Simulation summary

Compound	Space group	Case	Method	Theoretical direct band gap [eV]	expt.
spinel MgIn2O4	Fd-3m	-	HSEsol	3.435	-
monoclinic Zn₂SSe	Cm, no. 8	-	GGA-PBEsol	1.586	-
SnTi2O6	C2	+0.5% biaxial strain in the (001) plane	TPSS	3.835	-
AlSb	F-43m	-	GGA-PBE	1.255	smallest direct gap 2.39 eV (zincblende, 0 K)
w-BN	-	-	HSE	9.954	BN (hexagonal (layered), P63/mmc): smallest direct gap 6.42 eV (film, 300 K, photocurrent excitation spectroscopy)
orthorhombic GeF₂	Pnma, no. 62	+3% [010] uniaxial strain	vdW-DF	4.591	-
hexagonal AlP	P6₃mc, no. 186	lattice fixed to that of AlAs	GW (G0W0@PBE)	2.832	unstrained AlP (F-43m): smallest direct gap 3.6 eV (298 K)
S	P3221	-	GW (G0W0@PBEsol)	4.565	-
monoclinic Ga₂Al₂GeO₈	C2/m, no. 12	P = 1.5 GPa	GGA-PBEsol	3.101	-
α-quartz SiO2	P3121	-	HSE06@PBE	8.092	SiO2 (P42/mnm): optical gap 8.75 eV (single crystal, 290 K, optical absorption threshold)
antiferrodistortive SrTiO₃	-	+1.5% (001) biaxial strain, out-of-plane dimension fixed	GLLB-SC	3.882	unstrained SrTiO3 (perovskite, I4/mcm): band gap 3.26 eV (single crystal, 3 K, optical absorption)
SnGe2Si3N8	C2	+2% biaxial strain in the (001) plane, other dimensions held	HSE06@PBE	3.576	-
Hf2ZrSe6	P-3m1	+0.8% biaxial strain in the (0001) plane	HSE06@PBE	1.981	-
tetragonal Hf₃ZrO₈	P4̄m2, no. 115	-	r²SCAN0	7.246	-
orthorhombic Pb₂HfTiO₆	Pmm2, no. 25	-3% (001) biaxial strain	RPBE	2.451	-
tetragonal Cs₂ClBr	P4/mmm, no. 123	-	HSE06@PBE	5.567	-